HISS run on RuPtCuAl intermetallic in F-43m finished: computed E_g = 0.00 eV
vdW-DF-cx run on boron nitride (BN) in P-6m2, [0001] axis strained uniaxially by +0.5% finished: computed direct band gap = 4.212 eV [lab value: BN (hexagonal (h-BN), P63/mmc): smallest direct gap 6.4 eV (film, 300 K, photocurrent spectroscopy)]
GW (G₀W₀@HSE06) run on KInCl4 (potassium indium chloride) in I-4 finished: computed E_g = 6.94 eV
HSE06+BSE run on GaAl3N4 (gallium aluminum nitride) in P3m1, [0001] axis strained uniaxially by +2.4% finished: 589 nm refractive index with excitonic contributions included = 2.246
DFT-HSE06 run on CdZnTe2 (cadmium zinc telluride) in Pmm2, ε_biax = +1% in the (001) plane finished: d_max from Te to its first coordination shell = 2.830 Å, out-of-plane strain ε_⊥ for the (001) orientation = -1.178 %
DFT-r2SCAN run on GaO2SY in P4mm finished: formation energy from the elements = -2.58 eV atom⁻¹
SevenNet-0 (machine-learned potential) run on Rb2NaNbSe4 (rubidium sodium niobium selenide) in I-42m finished: formation energy from the elements = -1.07 eV atom⁻¹
N12 run on KInO2 in P63/mmc finished: G_VRH = 49.37 GPa, Hill Young's modulus E_H = 126.4 GPa, elastic tensor component C11 = 190.2 GPa, elastic tensor component C12 = 73.44 GPa, elastic tensor component C13 = 43.52 GPa
DFT-r2SCAN run on Y4PdZn intermetallic in P4/mmm (remark: without LO-TO splitting) finished: ω_max(Γ) = 158 cm-1
LDA+U run on tetragonal zircon BVO in I4_1/amd, [001] axis strained uniaxially by +4.5% finished: computed direct band gap = 2.689 eV
PBEsol+D3(BJ) run on ClCs2F3KRb in Pm finished: formation energy from the elements = -2.73 eV atom⁻¹
DFT-r2SCAN run on ZrPtIn in P-62m finished: density of states within about 0.2 eV of the Fermi energy = 0.255 states/eV per atom, G_VRH = 67.20 GPa, Hill Young's modulus E_H = 175.9 GPa, elastic tensor component C11 = 248.4 GPa, elastic tensor component C12 = 116.0 GPa, elastic tensor component C13 = 118.4 GPa
DFT (LDA) run on HfCo2Ag intermetallic in P4/mmm finished: density of states within about 0.2 eV of the Fermi energy = 0.949 states/eV per atom, Fermi velocity averaged over the Fermi surface = 1.923 10⁵ m/s, spin polarization near E_F = -75.17 %, largest on-site spin moment = 0.463 μB
TASK run on BaSrLa4Cd2O10 in I422, on the lattice of BaSrLa4Zn2O10 finished: computed direct band gap = 4.061 eV
MS1 run on AlGe2Sb in I-42d, ε_biax = +0.8% in the (001) plane finished: computed E_g = 0.44 eV
DFT-PBEsol run on Ta5V intermetallic in P2/m finished: length of lattice vector a = 4.584 Å, b-axis lattice constant = 3.231 Å, c-axis length = 7.210 Å, D_calc = 15.64 g cm⁻³, mean nearest-neighbour distance = 2.758 Å, average distance from V to its 8 nearest neighbors = 2.763 Å